crystal, space group, system, experiment, theory, remark, result
MoWSe4, P-6m2, (0001) plane strained biaxially by +1.2%, -, PBE+D3(BJ), without LO-TO splitting, top zone-centre optical mode 345 cm^-1
Li5AsO, F-43m, -, -, DFT-PBE, -, harmonic mean of the directional hole effective masses 0.186 mₑ
AlGa2N3, P3m1, -, "AlGa2N3 (alloy, P63mc): band gap 4.09 eV (film, photoluminescence peak)", HSE06@PBE, -, theoretical smallest direct gap 3.631 eV
NiPtSi2, Pmn21, -1.5% [010] uniaxial strain, -, vdW-DF-cx, -, N(E) within ~0.2 eV of E_F 0.284 states/eV per atom; total energy per atom referenced to zero strain 2.013 meV atom⁻¹; stress along the uniaxial loading direction (positive for tension) -3.020 GPa
ZnCdCl4, C2/m, -, -, PET-OMAD-S+D3(BJ) (machine-learned potential), without LO-TO splitting, top zone-centre optical mode 250 cm^-1
LuYTi2O6, P4/mmm, -, -, DFT-PBE, -, ΔE_f -2.89 eV atom⁻¹
bayerite H3AlO3, P21/c, -1% biaxial strain in the (100) plane, -, PBE0@PBE, -, theoretical band gap 8.34 eV
Ni6FeMn, P4/mmm, (001) plane strained biaxially by +1.2%, -, PET-OMat-S (machine-learned potential), -, volume per atom 11.3 Å^3/atom
anatase (TiO2), -, under +4.5% shear between [100] and [001], -, rigid-ion Morse (force field), -, total energy per atom referenced to zero strain 5.386 meV atom⁻¹; τ 3.382 GPa
CdI2, R-3m, -, "CdI2 (CdI2 type, P-3m1): bulk modulus 18.04 GPa (298 K, isothermal, Hill average of single-crystal elastic constants, Brillouin scattering)", r2SCAN+rVV10, -, compression modulus 19 GPa
GaAl2B2N5, R3m, -3.6% uniaxial strain along [0001], -, SevenNet-l3i5 (machine-learned potential), -, volume per atom 8.8 Å^3/atom
In2NAs, R3m, (0001) plane strained biaxially by -2%, -, PET-OMat-S (machine-learned potential), without LO-TO splitting, top zone-centre optical mode 451 cm^-1
WVO5, I4mm, -, -, DFT (r2SCAN), -, a-axis lattice constant 5.095 Å; unit-cell parameter c 8.927 Å; theoretical density 4.512 g cm⁻³; mean nearest-neighbour (NN) spacing 1.817 Å
Pb7S6Se, C2/m, "ε = +2% along [001], all other strain components zero", -, DFT-PBEsol, -, total energy per atom referenced to zero strain 2.721 meV atom⁻¹; stress along the uniaxial loading direction (positive for tension) 1.659 GPa
Sb2Si2O7, Fd-3m, -, -, DFT-PBEsol, without LO-TO splitting, top zone-centre optical mode 721 cm^-1
GeSiO4, C2, "biaxially strained by +3% in the (010) plane, cell otherwise fixed", -, DFT-PBE, -, "total energy per atom referenced to zero strain 7.760 meV atom⁻¹; average in-plane normal stress (+ tensile, − compressive) 2.722 GPa"